Computed values

[r2SCAN+rVV10] CaThSi3 (010) surface (space group #65), alternative termination: specific surface energy = 1.38 J/m2
[r2SCAN+rVV10] copper tantalum nitride (space group #194): magnetization M = 0.00 μ_B/atom
[HSE06+D3] Pb3(AsO4)Br3 (space group #160): cell volume per atom = 25.5 Å^3/atom
[r2SCAN+rVV10] ZnPdSb2F16 (space group #2): calculated bandgap energy = 2.12 eV
[DFT-r2SCAN] Pd6Bi2As (space group P-62m): mass per unit volume = 11.54 g cm⁻³, E_compound − E_competing phases = 65 meV atom⁻¹, energy of cohesion = 3.82 eV atom⁻¹, DOS at the Fermi level = 0.46 per eV per atom
[PET-MAD, by classical dynamics] BiZrF7 (space group #4), element: F, temperature: 800, vacancies: 0: Arrhenius activation energy of F diffusivity in the defect-free lattice from MD with a universal interatomic potential = 1.63 eV
[r2SCAN] WS2 with 20% MoS2, doped with 10^20.6 cm⁻³ Nb, grown at 1000 °C with anion share 0.8 (remark: an upper limit): log₁₀(compensating charge density/cm⁻³) = 12
[DFT-PBE] CuAu3 (space group #221): cell volume per atom = 16.6 Å^3/atom [measured: volume 17.07 Å³/atom (diffraction)]
[rev-vdW-DF2] Sr2BiI2 (space group #164): cell volume per atom = 42.0 Å^3/atom
[r2SCAN+rVV10] Ta7Mo2Sb (space group #129): mass per unit volume = 14.40 g cm⁻³, E_compound − E_competing phases = 66 meV atom⁻¹, energy of cohesion = 7.41 eV atom⁻¹, DOS at the Fermi level = 0.85 per eV per atom
[DFT-r2SCAN] MgCd3Cl8 (space group R-3m): cell volume per atom = 25.5 Å^3/atom
[DFT-r2SCAN] TmPtSn (space group #189) (remark: 4f moments left out): magnetization M = 0.00 μ_B/atom
[DFT-r2SCAN] Hf4CS (001) surface (space group #62): workfunction = 3.86 eV
[DFT-r2SCAN] URuAl (space group #189), spin-unpolarized: mass per unit volume = 11.29 g cm⁻³, energy of cohesion = 5.45 eV atom⁻¹, DOS at the Fermi level = 1.799 per eV per atom
[r2SCAN+rVV10] ThRh2Ge2 (114) surface (space group #139): specific surface energy = 1.66 J/m2
[DFT-r2SCAN] BaNi2B2 (103) surface (space group #139), spin-unpolarized: specific surface energy = 1.15 J/m2
[DFT-r2SCAN] ErZrRu2 (space group #123): mass per unit volume = 10.62 g cm⁻³, E_compound − E_competing phases = -13 meV atom⁻¹, DOS at the Fermi level = 0.35 per eV per atom
[HSE06 defect energies in mass action] aluminum-doped 4H-SiC with a doping concentration of 10^20.1 cm⁻³, annealed at 1200 °C after growth at 2200 °C, an anion share of 1 and a hydrogen pressure of 10^−1 bar (remark: hydrogen from H2 or its compound with the anion, whichever gives it the lower chemical potential): log₁₀(p/cm⁻³) = 19.06, log₁₀(solubility/cm⁻³) = 20.30, dopant supersaturation = -0.189 eV
[DFT-r2SCAN] Ca2AcPtGe2 (space group #62): cell volume per atom = 26.9 Å^3/atom
[r2SCAN+rVV10] Tl2Zn3O4 (space group #15): ΔEf = -1.24 eV atom⁻¹
[DFT-r2SCAN] Li2NiO3 (space group #12): magnetization M = 0.00 μ_B/atom
[DFT-PBEsol] Ti5Nb5Ge6 (space group P-6): ΔEf = -0.62 eV atom⁻¹
[DFT-r2SCAN] silver plumbite (space group #15): ΔEf = -0.63 eV atom⁻¹
[DFT-r2SCAN] LaPt6B2 (space group P6/mmm): cell volume per atom = 16.9 Å^3/atom